[r2SCAN] Ba2LaTaO6 [C2/m], -1% uniaxial strain along [100]: ΔE vs. the undeformed cell = 0.911 meV per atom, applied uniaxial stress (σ > 0 for tension) = -1.642 GPa
[HSE06] As2Se6Sn3 [#147]: calculated band gap = 0.34 eV
[SevenNet-l3i5 (machine-learned potential)] Mo-Co-Al compound MoCo2Al [#225]: lowest optical phonon frequency at Γ (imaginary shown as negative) = -137.3 cm-1
[MACE-MPA-0 (machine-learned potential)] Sr2PbO4 [P21/c]: average volume per atom = 18.0 Å³/atom; vs observed: Sr2PbO4 (Pbam): volume 15.47 Å³/atom (diffraction)
[r2SCAN] MgPb5Se3Te3 [#156]: hole effective mass (harmonic mean over directions) = 0.159 m0
[r2SCAN] Fe-Co-Cd compound FeCoCd [#194]: average volume per atom = 14.4 Å³/atom
[HSE06+D3(BJ)] divanadium pentasulfide [#11], +1% uniaxial strain along [010] (remark: doubtful): calculated E_g^dir = 0.415 eV
[r²SCAN+rVV10] yttrium iron iridium silicide YFeIrSi2 [#119], +2% biaxial strain in the (001) plane: D(E) averaged from about 0.2 eV below to about 0.2 eV above E_F = 0.380 states/eV per atom, ΔE vs. the undeformed cell = 13.11 meV per atom, average in-plane normal stress (+ tensile, − compressive) = 6.682 GPa
[PBEsol] Mn3Se2Te4Zn3 [#156]: theoretical density = 5.268 g cm⁻³, nearest-neighbor distance averaged over all atoms = 2.568 Å, length of lattice vector a = 4.202 Å, lattice parameter c = 21.22 Å, average distance from the Zn site to its 4 nearest neighbors = 2.556 Å
[LAK] titanium ruthenium platinum silicide TiRuPt2Si5 [#156]: D(E) averaged from about 0.2 eV below to about 0.2 eV above E_F = 0.322 states/eV per atom
[PBEsol] Zr2CrN [P63/mmc] (remark: not the ground state): average volume per atom = 15.1 Å³/atom
[rVV10] F6HgN6Zn2 [#12]: formation energy per atom = -1.22 eV per atom
[HSE06] mercury phosphide HgP2 [#160]: calculated band gap = 0.74 eV
[MS-B86bl] Pb3BeS4 [P4/mmm]: hole effective mass (harmonic mean over directions) = 0.266 m0
[PBEsol] S2Se2Y3 [#12]: average volume per atom = 25.9 Å³/atom
[r2SCAN] ordered Cd0.5Zn0.5S0.5Se0.5 [#160] (remark: doubtful: it includes the strain energy of another functional's geometry): formation energy per atom = -0.82 eV per atom
[vdW-DF2] ordered Ta0.5Nb0.5As [#44]: lowest optical phonon frequency at Γ (imaginary shown as negative) = 115.9 cm-1
[HSE12s] In2GaSb3 [C2/m], C2/m order (remark: doubtful: it includes the strain energy of another functional's geometry): configurational energy (Immm ordering taken as zero) = -5.288 meV per atom
[PBEsol] NbSi [Cmmm]: polycrystalline transverse sound velocity = 3.470 km/s, Debye temperature from elastic constants = 464.1 K
[r2SCAN] Pt-Ni compound Pt3Ni4 [#71], spins ferromagnetic: magnetic moment per atom = 0.65 μ_B/atom
[PBEsol] V-Pd-Au compound VPdAu [#47], +1% uniaxial strain along [001]: D(E) averaged from about 0.2 eV below to about 0.2 eV above E_F = 0.764 states/eV per atom, ΔE vs. the undeformed cell = 0.968 meV per atom, applied uniaxial stress (σ > 0 for tension) = 2.150 GPa
[r2SCAN] SnZn5S3TeSe2 [Cm]: electron effective mass m* = 0.28 m0
[PBEsol] Ru-Co compound RuCo4 [#87]: average volume per atom = 10.7 Å³/atom
[PBEsol] W2PdPtNi2 [P4mm]: D(E) averaged from about 0.2 eV below to about 0.2 eV above E_F = 0.865 states/eV per atom, VRH shear modulus G = 101.0 GPa, Hill-averaged Young's modulus = 269.7 GPa, C11 = 467.5 GPa, C12 = 144.9 GPa, C13 = 219.1 GPa
[HSEsol] Sr-Au-In compound SrAuIn3 [#107]: calculated band gap = 0.00 eV
[r²SCAN+rVV10] Ge2HfO6Sr [#216], on the lattice of SrHfPb2O6: calculated E_g^dir = 2.206 eV
[LAK] CsNa2TaSe3O [Cm]: calculated E_g^dir = 3.037 eV
[HSE06] AsCdGePSn [#1]: average volume per atom = 24.1 Å³/atom
[WC] InGaAl8As4P6 [Pm], -1.5% biaxial strain in the (001) plane: hole effective mass (harmonic mean over directions) = 0.289 m0
[MACE-MPA-0+D3(BJ) (machine-learned potential)] ordered SnTe0.25S1.75 [#156], -1.5% biaxial strain in the (0001) plane (remark: without LO-TO splitting): highest Γ-point phonon frequency = 321 cm-1
[GAM] Mg3STe2 [#156]: bulk modulus = 36 GPa
[optPBE-vdW] ordered CdS0.5Se0.5 [#160]: average volume per atom = 23.0 Å³/atom